DFT results

According to r²SCAN+rVV10, UTe₂Br₂ (C2/m) has a calculated E_g of 0.55 eV.
At the r²SCAN level, ordered Mg₁.₅Zn₀.₅Ni (Fd3̄m) shows a calculated E_g of 0.00 eV.
According to HSE06, Ba₃MnFe₂O₈ (P3̄m1) has a calculated E_g of 2.41 eV.
At the HSE06 level, RbBa₂PaS₅ (Immm) shows a calculated E_g of 2.53 eV.
According to HSE06, BaY4S6 (Cmcm) has a calculated E_g of 0.00 eV.
According to r²SCAN, Hf₂MoCr₃ (R3̄m) has a calculated E_g of 0.00 eV.
At the HSE06 level, C6H2KN3O7 (P21/m) shows a calculated E_g of 2.66 eV.
According to HSE06, Sr₂CrNbO₆ (Fm3̄m) has a calculated E_g of 3.27 eV. As measured, Sr2CrNbO6 (Fm-3m) has a band gap of 2.36 eV (diffuse reflectance).